r²SCAN run on Tl₂OsBr₆ (Fm3̄m), on the lattice of K2OsBr6 finished: magnetic moment = 0.22 μB/atom
GGA-PBE run on Ti₆Co₃Al₇ (Pmm2), at 15 GPa finished: magnetic moment = 0.00 μB/atom
GGA-PBEsol run on AuNi₂ (Immm), on the lattice of PtNi2 finished: magnetic moment = 0.31 μB/atom
GGA-PBEsol run on Cs₂AgCoF₆ (Fm3̄m) finished: magnetic moment = 0.35 μB/atom
PBE+U run on Ni₂InGaO₅ (P6₃/mmc) finished: magnetic moment = 0.00 μB/atom
GGA-PBEsol run on CoRu (Pmm2) finished: magnetic moment = 0.23 μB/atom
GGA-PBE run on Li₂FeTe₂ (P4̄m2), spins alternating (100) planes finished: magnetic moment = 0.00 μB/atom
r²SCAN run on TaAgCo2 (P4/mmm), on the lattice of TaRuCo2 finished: magnetic moment = 0.00 μB/atom
LDA run on Co₂BeGa (Fm3̄m), on the lattice of Co2MnGa finished: magnetic moment = 0.00 μB/atom
GGA-PBE run on Ba₃Fe₂O₅Se (P4/mmm) finished: magnetic moment = 0.76 μB/atom
GGA-PBE run on TiYAl₂O₆ (Imm2) finished: magnetic moment = 0.10 μB/atom
GGA-PBE run on manganese thiophosphate, two-dimensional structure, on the lattice of MnPSe3 finished: magnetic moment = 1.00 μB/atom
GGA-PBEsol run on PdNi₃ (Pmmm) finished: magnetic moment = 0.59 μB/atom [measured: Ni0.75Pd0.25 (alloy, Fm-3m): saturation moment per atom 0.59 μB]
GGA-PBEsol run on TiNbO₄ (P4̄m2) finished: magnetic moment = 0.15 μB/atom
GGA-PBE run on CoMnAs₂ (Pmn2₁) finished: magnetic moment = 0.30 μB/atom
HSE run on CdMnSe2 (Cm) finished: magnetic moment = 0.00 μB/atom